Simulation summary

MoMg3O6 in #146
functional: r2SCANh
calculated smallest direct band-gap energy E_g,dir: 3.84 eV
crystal density: 4.24 g cm⁻³
energy above the lowest-energy combination of other phases: 48 meV/atom

OsBa3N3 in #176
functional: DFT-HSE06
calculated smallest direct band-gap energy E_g,dir: 0.54 eV

Zn2HgMgSe4 in #121
functional: DFT-HSE06
calculated smallest direct band-gap energy E_g,dir: 1.98 eV
calculated band gap with SOC: 1.85 eV

ZrBiO4 in #2
functional: DFT-HSE06
calculated smallest direct band-gap energy E_g,dir: 2.51 eV
calculated band gap with SOC: 2.51 eV
crystal density: 7.64 g cm⁻³
energy above the lowest-energy combination of other phases: 57 meV/atom

α-gallium(III) oxide
functional: DFT-HSE06
calculated smallest direct band-gap energy E_g,dir: 4.89 eV
calculated band gap with SOC: 4.64 eV
crystal density: 6.47 g cm⁻³
energy above the lowest-energy combination of other phases: 29 meV/atom
measured: smallest direct gap 5.3 eV (α (corundum)), band gap 5.1 eV (α, corundum), density 6.44 g/cm³ (α, X-ray density)

MgAg2SiSe4 in #82
functional: DFT-HSE06
calculated smallest direct band-gap energy E_g,dir: 2.27 eV
calculated band gap with SOC: 2.13 eV
crystal density: 4.79 g cm⁻³
energy above the lowest-energy combination of other phases: 0 meV/atom

AlBa3As3 in #64
functional: DFT-HSE06
calculated smallest direct band-gap energy E_g,dir: 1.30 eV
calculated band gap with SOC: 1.21 eV

CaY2O4 in Fd-3m
functional: DFT-HSE06
calculated smallest direct band-gap energy E_g,dir: 5.97 eV

CrVMoO7 in P-1
functional: r2SCANh
calculated smallest direct band-gap energy E_g,dir: 3.36 eV
calculated band gap with SOC: 3.32 eV
crystal density: 3.73 g cm⁻³
energy above the lowest-energy combination of other phases: 5 meV/atom

SnZnTl2Te4 in #121
functional: DFT-HSE06
calculated smallest direct band-gap energy E_g,dir: 1.04 eV
calculated band gap with SOC: 0.84 eV
crystal density: 6.99 g cm⁻³
energy above the lowest-energy combination of other phases: -4 meV/atom

Hg2Cd3SeS4 in I-4m2
functional: HSEsol
calculated smallest direct band-gap energy E_g,dir: 0.95 eV
crystal density: 6.18 g cm⁻³
energy above the lowest-energy combination of other phases: 6 meV/atom

kesterite SnZnAg2Te4
functional: DFT-HSE06
calculated smallest direct band-gap energy E_g,dir: 0.90 eV
calculated band gap with SOC: 0.67 eV
crystal density: 5.83 g cm⁻³
energy above the lowest-energy combination of other phases: -13 meV/atom

BaGe2P2 in #105
functional: DFT-HSE06
calculated smallest direct band-gap energy E_g,dir: 1.35 eV
calculated band gap with SOC: 1.25 eV

NaCsTe in #129
functional: DFT-HSE06
calculated smallest direct band-gap energy E_g,dir: 2.89 eV

YSb3S6 in P21/m
functional: r2SCAN+rVV10
calculated smallest direct band-gap energy E_g,dir: 1.06 eV

Ba2WO5 in Pnma
functional: DFT-HSE06
calculated smallest direct band-gap energy E_g,dir: 4.34 eV
calculated band gap with SOC: 4.25 eV
measured: band gap 3.9 eV (powder, UV-vis diffuse reflectance)

Ti3GeO8 in #71
functional: HSEsol
calculated smallest direct band-gap energy E_g,dir: 3.10 eV
crystal density: 4.84 g cm⁻³
energy above the lowest-energy combination of other phases: 38 meV/atom

BaGe3SiO9 in P-6c2
functional: DFT-r2SCAN
calculated smallest direct band-gap energy E_g,dir: 4.00 eV

Al2MgGeN4 in #121
functional: DFT-HSE06
calculated smallest direct band-gap energy E_g,dir: 4.71 eV
calculated band gap with SOC: 4.70 eV

strontium orthogermanate (Sr2GeO4) in #33
functional: DFT-HSE06
calculated smallest direct band-gap energy E_g,dir: 5.44 eV
calculated band gap with SOC: 5.44 eV
crystal density: 4.93 g cm⁻³
energy above the lowest-energy combination of other phases: -44 meV/atom

Li10SiP2S12 in P42mc
functional: DFT-HSE06
calculated smallest direct band-gap energy E_g,dir: 3.62 eV
crystal density: 1.89 g cm⁻³
energy above the lowest-energy combination of other phases: 46 meV/atom

CaBi2Nb2O9 in Cmc21
functional: DFT-HSE06
calculated smallest direct band-gap energy E_g,dir: 4.06 eV
measured: band gap 3.46 eV (orthorhombic)

ilmenite-type lithium tantalate
functional: DFT-HSE06
calculated smallest direct band-gap energy E_g,dir: 6.20 eV
calculated band gap with SOC: 6.15 eV
crystal density: 6.96 g cm⁻³
energy above the lowest-energy combination of other phases: 46 meV/atom
measured: LiTaO3 (R3c): smallest direct gap 4.9 eV (298 K), band gap 4.7 eV; LiTaO3 (trigonal, R3c): density 7.454 g/cm³ (298 K, X-ray density)

sulvanite-type NbCu3Te4
functional: DFT-HSE06
calculated smallest direct band-gap energy E_g,dir: 2.01 eV